Calculated properties

## hexagonal NiCu3 [P-6m2]
DFT (PBEsol) results
formation energy from the elements: 0.0 eV atom⁻¹

## zinc-blende AlP [F-43m], +1.6% uniaxial strain along [001]
PBEsol on HSE06 bands + SOC results
isotropic average of the electron mobility at room temperature: 568.2 cm²/(V s)
μe along the stress axis at room temperature: 715.6 cm²/(V s)
average μe perpendicular to the stress direction at room temperature: 494.5 cm²/(V s)
Tr(μh)/3 at room temperature: 134.5 cm²/(V s)
longitudinal hole mobility μh (along the stress, T = 300 K): 120.2 cm²/(V s)
average hole mobility perpendicular to the stress at room temperature: 141.7 cm²/(V s)
experiment: unstrained AlP (zincblende, F-43m): electron mobility 80 cm²/(V s) (300 K, high purity)

## B1 PbS
DFT (PBEsol) results
a: 5.903 Å
ρ: 7.726 g/cc
⟨dNN⟩: 2.951 Å
average bond length from S to its 6 closest atoms: 2.951 Å
experiment: a = 5.9 Å (FCC), density 7.61 g/cm³ (cubic)

## Na [Im-3m]
DFT (PBE) results
near-Fermi-level density of states (DOS, window half-width ≈ 0.2 eV): 0.457 states/eV per atom
Fermi velocity averaged over the Fermi surface: 10.74 10⁵ m/s
free-carrier plasma energy averaged over all directions: 6.050 eV
bulk resistivity × MFP, directional mean: 13.93 10⁻¹⁶ Ω m²
experiment: plasma energy 5.7 eV (Drude fit to optical data)

## AlB2-type ZrB2 [P6/mmm]
DFT (PBEsol) results
near-Fermi-level density of states (DOS, window half-width ≈ 0.2 eV): 0.103 states/eV per atom
G_VRH: 242.7 GPa
isotropic Young's modulus in the Voigt–Reuss–Hill (VRH) scheme: 550.5 GPa
second-order elastic constant C11: 585.8 GPa
second-order elastic constant C12: 58.06 GPa
second-order elastic constant C13: 129.5 GPa
experiment: shear modulus 221 GPa, Young's modulus 490 GPa, C11 567.8 GPa (single crystal, 300 K), C12 56.9 GPa (single crystal, 300 K), C13 120.5 GPa (single crystal, 300 K)

## tetragonal BaS3 [P-42_1m]
DFT (PBEsol) results
bulk modulus: 41 GPa

## RbKCl2 [P4/mmm]
DFT (PBEsol) results
bulk modulus: 18 GPa
experiment: K0.5Rb0.5Cl (alloy, rock salt, Fm-3m): bulk modulus 16.9 GPa (300 K, adiabatic, from single-crystal constants, resonance)

## Bi2O2Se [I4/mmm], +2.25% biaxial strain in the (001) plane
PW91 results
remark: doubtful: the gap is so narrow that the bands may be inverted
directionally averaged hole effective mass (harmonic mean): 0.509 mₑ
experiment: unstrained Bi2O2Se (I4/mmm): hole mass 0.3 m_e (single crystal, transverse, ARPES)

## rhombohedral PbMgSe2 [R-3m]
DFT (PBEsol) results
V/N: 24 Å^3/atom

## delafossite CuScO2 [R-3m]
DFT (PBEsol) results
bulk modulus: 149 GPa

## B1 YS, external pressure of 1 GPa
PET-OMAD-S (machine-learned potential) results
V/N: 20 Å^3/atom
experiment: YS (Fm-3m) at ambient pressure: volume 20.65 Å³/atom (diffraction)

## Cu3Au-type ScPt3
PET-OMAD-S (machine-learned potential) results
bulk modulus: 201 GPa

## cubic ordered Sr0.25Ca0.75 [Pm-3m]
PET-OMAD-S (machine-learned potential) results
G_VRH: 7.91 GPa
isotropic Young's modulus in the Voigt–Reuss–Hill (VRH) scheme: 20.37 GPa
Γ-point frequency of the computational cell's topmost phonon branch: 151.8 cm-1
alloy formation energy referenced to the Fm-3m phases of calcium and strontium: 11.44 meV/atom
Poisson's ratio from the Hill-averaged bulk and shear moduli: 0.287
longitudinal wave velocity of the polycrystalline aggregate: 3.639 km/s

## LiMgPdSn [F-43m]
PET-OMAD-S (machine-learned potential) results
bulk modulus: 77 GPa

## L12 LuAl3
DFT (PBEsol) results
ρ: 5.944 g/cc
⟨dNN⟩: 2.935 Å
a: 4.150 Å
mean bond length between the Al site and its 12 nearest neighbours: 2.935 Å
experiment: a = 4.191 Å (powder, X-ray diffraction)

## antifluorite Na2S [Fm-3m], -1.5% biaxial strain in the (110) plane
DFT-LDA results
energy relative to the unstrained structure: 2.218 meV/atom
average in-plane stress (tensile positive): -1.107 GPa